According to DFT-PBEsol, InGaP2 (space group #156) ((0001) biaxial strain, ε = +2.4%) (remark: without LO-TO splitting) has a highest zone-center phonon frequency of 344 cm-1. Experimentally, unstrained InGaP2 (alloy, F-43m) has a highest zone-centre phonon of 372 cm⁻¹ (infrared transmission).
At the MACE-MPA-0 (machine-learned potential) level, TaNbC2 (space group #25) (remark: without LO-TO splitting) shows a highest zone-center phonon frequency of 505 cm-1.
At the PET-MAD-S 1.6 (machine-learned potential) level, Y2In3N5 (space group Immm) (remark: without LO-TO splitting) shows a highest zone-center phonon frequency of 578 cm-1.
According to DFT-PBE, 4H-ZnSe (space group P63mc) (remark: without LO-TO splitting) has a highest zone-center phonon frequency of 226 cm-1. When ZnSe (zinc blende, F-43m) is measured, the highest zone-centre phonon is 205 cm⁻¹ (powder, 300 K, Raman scattering).
At the PET-OMat-S (machine-learned potential) level, Heusler CrFe2Al (remark: without LO-TO splitting) shows a highest zone-center phonon frequency of 378 cm-1.
According to DFT-PBEsol, a sheet of BiSbSe2Te (remark: without LO-TO splitting) has a highest zone-center phonon frequency of 188 cm-1.
At the DFT-PBE level, Ru2GeSi (space group Pmn21) (remark: without LO-TO splitting) shows a highest zone-center phonon frequency of 379 cm-1.
At the PET-OMat-S (machine-learned potential) level, Cd5Zn3S7Se (space group #156) (remark: without LO-TO splitting) shows a highest zone-center phonon frequency of 310 cm-1.
According to DFT-PBEsol, a 2D sheet of WSeTe (remark: without LO-TO splitting) has a highest zone-center phonon frequency of 283 cm-1.
According to MACE-MPA-0 (machine-learned potential), RbTe2O6 (space group #227) (constrained to the CsTe2O6 lattice) (remark: without LO-TO splitting) has a highest zone-center phonon frequency of 499 cm-1.
According to DFT-PBEsol, MgZn2O3 (space group Imm2) (+2.4% uniaxial strain along [001], other dimensions held) (remark: without LO-TO splitting) has a highest zone-center phonon frequency of 514 cm-1.
According to SevenNet-0 (machine-learned potential), ZnSnO3 (space group #12) (remark: without LO-TO splitting) has a highest zone-center phonon frequency of 631 cm-1.
At the DFT-PBE level, GaScNAs (space group #156) (remark: without LO-TO splitting) shows a highest zone-center phonon frequency of 518 cm-1.
At the DFT-PBE level, Ba2YTaO6 (space group Fm-3m) (+2% uniaxial strain along [110]) (remark: without LO-TO splitting) shows a highest zone-center phonon frequency of 785 cm-1.
At the rigid-ion Morse (force field) level, TiSiO4 (space group Cmmm) (+1% biaxial strain in the (001) plane) (remark: without LO-TO splitting) shows a highest zone-center phonon frequency of 937 cm-1.
At the DFT (LDA) level, Ir2Si (space group #194) (under an applied pressure of 10 GPa) (remark: without LO-TO splitting) shows a highest zone-center phonon frequency of 392 cm-1.
At the DFT-PBE level, CdHg3STe3 (space group Pmm2) (+2.25% uniaxial strain along [100]) (remark: without LO-TO splitting) shows a highest zone-center phonon frequency of 215 cm-1.
According to DFT-PBE, LaAsO3 (space group #11) (remark: without LO-TO splitting) has a highest zone-center phonon frequency of 699 cm-1.
According to GFN1-xTB (tight binding), Ti2SSe3 (space group P3m1) (remark: doubtful: it relaxed to a cell whose proportions differ from the given one's by over 8%; without LO-TO splitting) has a highest zone-center phonon frequency of 302 cm-1.
At the PBE+D3 level, β-GaS (space group #194) ((0001) biaxial strain, ε = -2.25%) (remark: without LO-TO splitting) shows a highest zone-center phonon frequency of 381 cm-1. As measured, unstrained GaS (layered hexagonal, P63/mmc) has a highest zone-centre phonon of 359 cm⁻¹ (Raman spectroscopy).
According to MACE-MPA-0 (machine-learned potential), YAlO3 (space group #146) (remark: without LO-TO splitting) has a highest zone-center phonon frequency of 670 cm-1.
According to PBE+D3(BJ), InTe (space group #194) (constrained to the InSe lattice) (remark: without LO-TO splitting) has a highest zone-center phonon frequency of 238 cm-1.
At the DFT-PBE level, SrTiO3 (space group #99) (remark: without LO-TO splitting) shows a highest zone-center phonon frequency of 544 cm-1. Experiment gives SrTiO3 (cubic perovskite, Pm-3m) a highest zone-centre phonon of 544 cm⁻¹ (single crystal, 300 K, infrared ellipsometry).
At the MACE-MPA-0 (machine-learned potential) level, Pt2Si3 (space group #194) ((0001) biaxial strain, ε = -2.25%) (remark: without LO-TO splitting) shows a highest zone-center phonon frequency of 348 cm-1.